Simulation summary

orthorhombic ordered Zr₀.₅Ti₀.₅N (Pmmn) by PBE -> calculated E_gap 0.00 eV
monoclinic MoWS₂Se₂ (Pm), -0.5% biaxial strain parallel to (001) by PBE+D3(BJ) -> directionally averaged hole effective mass (harmonic mean) 0.857 m_0, strain-induced change in total energy 0.829 meV atom⁻¹, half-trace of the in-plane stress tensor (compression negative) -1.295 GPa
tetragonal Cu₃Ni₃Co₂ (P4mm), -1% biaxial strain parallel to (110) by SevenNet-0 (machine-learned potential) -> strain-induced change in total energy 1.129 meV atom⁻¹, half-trace of the in-plane stress tensor (compression negative) -1.646 GPa
rutile-type silica, at a pressure of 1.5 GPa by HSE06@PBE -> calculated E_gap 7.24 eV [experiment: SiO2 (P42/mnm) at ambient pressure: optical gap = 8.75 eV (single crystal, 290 K, optical absorption threshold)]
rock-salt ScN (Fm-3m) by CHGNet 0.3.0 (machine-learned potential) -> bulk elastic modulus 171 GPa [experiment: bulk modulus = 221 GPa (powder, synchrotron XRD in a diamond anvil cell to 53.9 GPa)]
orthorhombic CdCa₂Ge (Fmmm), -1% [001] uniaxial strain by PET-OMat-S (machine-learned potential) -> volume 25.6 Å³ per atom
tetragonal AlCuPt₂ (P4/mmm), +1.2% [001] uniaxial strain by LDA -> volume 13.4 Å³ per atom
Ca2TiSiO6 (P4/mmm), P4/mmm order with 67% unlike pairs by PBE (remark: doubtful: it includes the strain energy of another functional's geometry) -> total energy with respect to the Fm3̄m-ordered phase 29.40 meV atom⁻¹
monoclinic PtIr₂TiSi₄ (Pm) by r2SCAN+rVV10 -> volume 15.1 Å³ per atom
Cs2O (R-3m) by r2SCAN (remark: doubtful) -> directionally averaged hole effective mass (harmonic mean) 3.737 m_0
tetragonal ordered Zr₀.₂₅Ti₀.₇₅O₂ (P4̄m2) by PBE -> volume 12.3 Å³ per atom
monoclinic ordered ZrS₁.₂₅Se₀.₇₅ (Pm) by PBE+D3(BJ) -> ΔEf -1.37 eV atom⁻¹